Computed values

Ge$_2$SiC [P-4m2] by PBE+D3 → calculated band gap 0.00 eV
zinc-blende AlAs by PBEsol+D3(BJ) → calculated band gap 1.39 eV; vs lab value: band gap = 2.16 eV
Ga2AlPSb2 [I-4m2] by GW (G0W0@PBE) → calculated band gap 1.10 eV
scandium platinum antimonide ScPtSb [F-43m], keeping the ScNiSb lattice by hybrid DFT (HSE06) → calculated band gap 1.28 eV